[PBE] beta-brass (CuZn): c44 = 83.31 GPa, ν (Hill average) = 0.367 [measured: C44 = 82.4 GPa (experiment), Poisson's ratio = 0.356 (298 K, adiabatic, Hill average of single-crystal elastic constants, ultrasonic)]
[PET-MAD-S 1.6 (machine-learned potential)] SnSiC2 (P6_3mc, hexagonal): c44 = 103.4 GPa
[PBEsol] rock-salt lanthanum bismuthide: c44 = 16.19 GPa
[SevenNet-l3i5 (machine-learned potential)] TiBiFe2O6 (R3, rhombohedral): c44 = 16.83 GPa, ν (Hill average) = 0.391, longitudinal sound speed in the polycrystalline material = 5.213 km s⁻¹, transverse sound velocity v_t of the polycrystalline aggregate = 2.210 km s⁻¹, elastic Debye temperature θ_D = 323.1 K
[PET-MAD-S 1.6 (machine-learned potential)] Hf3Si3N8 (R-3m): c44 = 143.7 GPa, ν (Hill average) = 0.241, longitudinal sound speed in the polycrystalline material = 7.591 km s⁻¹, transverse sound velocity v_t of the polycrystalline aggregate = 4.437 km s⁻¹, elastic Debye temperature θ_D = 664.0 K
[PBEsol] Al3NPAs (P3m1, trigonal): c44 = 38.13 GPa, ν (Hill average) = 0.318, Vickers hardness predicted by an empirical model = 5.890 GPa, longitudinal sound speed in the polycrystalline material = 6.784 km s⁻¹, transverse sound velocity v_t of the polycrystalline aggregate = 3.508 km s⁻¹, elastic Debye temperature θ_D = 450.0 K
[MACE-MPA-0 (machine-learned potential)] Ga2AlPAs2 (P3m1, trigonal): c44 = 33.78 GPa
[PET-OMat-S+D3(BJ) (machine-learned potential)] Al2TeSe (R3m): c44 = 8.13 GPa
[PBE] Hg6SSe4Te (P3m1, trigonal) (remark: doubtful): c44 = 11.31 GPa, ν (Hill average) = 0.369, longitudinal sound speed in the polycrystalline material = 2.759 km s⁻¹, transverse sound velocity v_t of the polycrystalline aggregate = 1.256 km s⁻¹, elastic Debye temperature θ_D = 134.1 K
[PET-OMat-S (machine-learned potential)] HfTaAl3C4 (P-6m2, hexagonal): c44 = 157.4 GPa
[PET-OMAD-S (machine-learned potential)] Zr4AlIn (P-6m2, hexagonal): c44 = 44.27 GPa, ν (Hill average) = 0.300, longitudinal sound speed in the polycrystalline material = 4.887 km s⁻¹, transverse sound velocity v_t of the polycrystalline aggregate = 2.611 km s⁻¹, elastic Debye temperature θ_D = 315.7 K
[EAM (force field)] FeAu2Ni (P4/mmm, tetragonal) (remark: not the ground state): c44 = 64.70 GPa
[MACE-MPA-0+D3(BJ) (machine-learned potential)] HfO2 (P42/nmc): c44 = 11.10 GPa, ν (Hill average) = 0.360 [measured: HfO2 (phase not stated): Poisson's ratio = 0.2]
[GFN1-xTB (tight binding)] GaAlP2 (P-4m2, tetragonal): c44 = 47.84 GPa
[PBEsol] iron indium sulfide (Fd-3m, cubic): c44 = 39.02 GPa, largest single-site spin moment (m_max) = 3.055 Bohr magnetons, ν (Hill average) = 0.320, longitudinal sound speed in the polycrystalline material = 5.102 km s⁻¹, transverse sound velocity v_t of the polycrystalline aggregate = 2.627 km s⁻¹, elastic Debye temperature θ_D = 319.2 K
[PET-OMat-S (machine-learned potential)] hafnium disilicide (P6_422, hexagonal): c44 = 62.93 GPa
[MACE-MPA-0 (machine-learned potential)] Ge3Si3N8 (R3, rhombohedral): c44 = 105.2 GPa, ν (Hill average) = 0.268, Vickers hardness predicted by an empirical model = 17.85 GPa, longitudinal sound speed in the polycrystalline material = 9.018 km s⁻¹, transverse sound velocity v_t of the polycrystalline aggregate = 5.080 km s⁻¹, elastic Debye temperature θ_D = 763.0 K
[PBE] Sn2Si (P3m1, trigonal) (remark: doubtful): c44 = 26.61 GPa, ν (Hill average) = 0.351, Vickers hardness predicted by an empirical model = 2.341 GPa, longitudinal sound speed in the polycrystalline material = 3.755 km s⁻¹, transverse sound velocity v_t of the polycrystalline aggregate = 1.801 km s⁻¹, elastic Debye temperature θ_D = 192.4 K
[PET-OMat-S (machine-learned potential)] Mg5S3Se2 (R3m, rhombohedral): c44 = 14.75 GPa, ν (Hill average) = 0.345, longitudinal sound speed in the polycrystalline material = 5.358 km s⁻¹, transverse sound velocity v_t of the polycrystalline aggregate = 2.608 km s⁻¹, elastic Debye temperature θ_D = 300.0 K
[PBE] cobalt (Fm-3m, cubic) (remark: doubtful): c44 = 209.8 GPa [measured: C44 = 92 GPa (298 K)]
[PBEsol] rock-salt yttrium monosulfide (Fm-3m, cubic): c44 = 25.01 GPa, ν (Hill average) = 0.294, longitudinal sound speed in the polycrystalline material = 5.871 km s⁻¹, transverse sound velocity v_t of the polycrystalline aggregate = 3.171 km s⁻¹, elastic Debye temperature θ_D = 386.1 K [measured: C44 = 30 GPa, Poisson's ratio = 0.284 (NaCl type, polycrystal), longitudinal speed of sound = 5.794 km/s (single crystal, isotropic average of ultrasonic single-crystal elastic constants), transverse speed of sound = 3.181 km/s (single crystal, isotropic average of ultrasonic single-crystal elastic constants), Debye temperature = 370 K (from elastic constants, calculated from measured sound velocities, sound velocity)]
[MACE-MPA-0 (machine-learned potential)] In5Al2Sb7 (R3m, rhombohedral): c44 = 15.64 GPa, ν (Hill average) = 0.310, Vickers hardness predicted by an empirical model = 2.787 GPa, longitudinal sound speed in the polycrystalline material = 3.616 km s⁻¹, transverse sound velocity v_t of the polycrystalline aggregate = 1.898 km s⁻¹, elastic Debye temperature θ_D = 194.6 K
[PET-OMat-S (machine-learned potential)] TaReAl10 (P312, trigonal): c44 = 100.9 GPa
[Stillinger-Weber (force field)] Hg2STe (R3m, rhombohedral), on the lattice of Cd2STe: c44 = 16.14 GPa, ν (Hill average) = 0.354, longitudinal sound speed in the polycrystalline material = 3.003 km s⁻¹, transverse sound velocity v_t of the polycrystalline aggregate = 1.426 km s⁻¹, elastic Debye temperature θ_D = 155.2 K